Formula, Space group, System, experiment, Theory, Remark, Result
Fe3O4, Fd-3m, "Zr substituting for Fe (4-fold site), 16.7% Zr", -, PBEsol, "doubtful: the cells may be in different spin or electronic states, so their differences needn't come from the stated change", lattice parameter a 8.526 angstrom; volume change per atom 18.96 %
monoclinic Y3LuSi4, Cm, -, -, mBEEF, -, electronic density of states near the Fermi level (within about 0.4 eV) 0.538 states/eV per atom
Hf2S3Se, -, "neutral point defect V_S (site 3 of 6) in a sheet, 36-atom supercell, referenced to the pure elements", -, HSE06, doubtful: it includes the strain energy of another functional's geometry, E_f 4.16 eV
triclinic Mg2AsP7, P1, -, -, PET-OMat-S (machine-learned potential), -, ΔH_f -0.31 eV per atom
orthorhombic CrCo, Pmma, "(001) surface, thickness t = 4.3 Å", -, r²SCAN-L, -, electronic density of states near the Fermi level (within about 0.2 eV) 1.562 states/eV per atom
TiRu, -, "(110) film, about 9 Å thick, with Al for the outermost Ti", -, r²SCAN+rVV10, -, electronic density of states near the Fermi level (within about 0.2 eV) 0.499 states/eV per atom
tetragonal PuMn2Si2, I4/mmm, "(100) surface, thickness t = 7.6 Å", -, PBEsol, -, surface energy per unit area 2.26 J/m2
monoclinic ScTaO4, P2_1, "point defect N_O (site 4 of 4), N doping level: 6.25%", -, WC, -, total spin magnetic moment of the cell 1 μ_B; largest local spin magnetic moment μ_spin 0.651 μ_B
Ca2CdO3, P-3m1, "(10-10) surface, 8.8 Å film", -, HSE06, -, calculated lowest direct band-gap energy E_dir 1.771 eV
orthorhombic Pb3CdS4, Imm2, "(100) surface, thickness t = 6.1 Å", -, HSE06, -, VBM depth below vacuum 5.19 eV
rhombohedral Ga7Te10, R32, "point defect Cd_Te (site 1 of 5), substituted fraction x = 1/20", -, HSE06, -, calculated widest DOS gap near the Fermi level E_F 0.697 eV; calculated electronic gap between occupied and empty levels 0.000 eV
KPF6, R-3, "(11-20) surface, 14.6 Å film", -, HSE06, -, CBM depth below vacuum 1.27 eV
monoclinic NdSBr, P2_1/c, -, "a = 6.94, c = 6.91 Å (diffraction, on the paper's own axes), density = 5.1 g/cm³ (monoclinic, X-ray density)", PBEsol, -, lattice parameter a 6.924 angstrom; length of lattice vector b 6.974 angstrom; lattice parameter c 6.797 angstrom; crystallographic density D_x 5.273 g/cm^3; average nearest-neighbor distance ⟨d_NN⟩ 2.835 angstrom; β angle of the conventional unit cell 100.5 °
YSc4AlN6, Cm, "C substituting for N (next to 1 Al, 3 Sc and 2 Y), 1 in 12", -, r²SCAN, -, ΔE_sub 4.29 eV
tetragonal MoPd8, I4/mmm, "(110) surface, thickness t = 17.4 Å", -, PBEsol, -, work function φ 4.95 eV
tetragonal UCu2Ge2, I4/mmm, -, "saturation moment per atom = 0.348 μB (single crystal, 2 K, SQUID magnetometry)", r²SCAN, -, magnetization M 0.55 Bohr magnetons per atom
monoclinic Mo2SSe2Te, C2/m, -, -, PET-MAD-S 1.6+D3(BJ) (machine-learned potential), -, lowest zone-center optical phonon frequency (negative if imaginary) 18.50 cm⁻¹
monoclinic AgAuS2, C2/m, "(010) surface, thickness t = 5.4 Å", -, r²SCAN, -, electronic density of states near the Fermi level (within about 0.2 eV) 0.763 states/eV per atom
Hf2Ti2SnS10, -, "Te substituting for S (next to 1 Sn and 2 Ti) in a sheet, 1 in 30", -, PBEsol, -, calculated widest DOS gap near the Fermi level E_F 0.398 eV; calculated electronic gap between occupied and empty levels 0.398 eV
tetragonal Fe5PtPd4, P4/mmm, -, -, PET-OMat-S (machine-learned potential), -, mean atomic volume 13.8 Å³ per atom
hexagonal LaPdGa, P-62m, "(10-10) surface, thickness t = 12.4 Å", -, HSE06, -, electronic density of states near the Fermi level (within about 0.2 eV) 0.561 states/eV per atom
Ag2Cu7, C2/m, "neutral Cu vacancy (next to 4 Ag and 7 Cu), 27-atom cell, Ag-rich", -, MACE-MPA-0 (machine-learned potential), -, E_f 0.77 eV
rhombohedral InGa4P5, R3m, "(11-20) surface, thickness t = 7.8 Å", -, r²SCAN+D3(BJ)-ATM, doubtful: it includes the strain energy of another functional's geometry, surface energy per unit area 0.92 J/m2
rhombohedral IrPd3As8, R-3, "(0001) surface, thickness t = 3.5 Å", -, PET-MAD-S 1.6 (machine-learned potential), "doubtful: the cells may differ in a second way, such as a distortion that only some of them made, so their differences needn't come from the stated change", surface energy per unit area 0.91 J/m2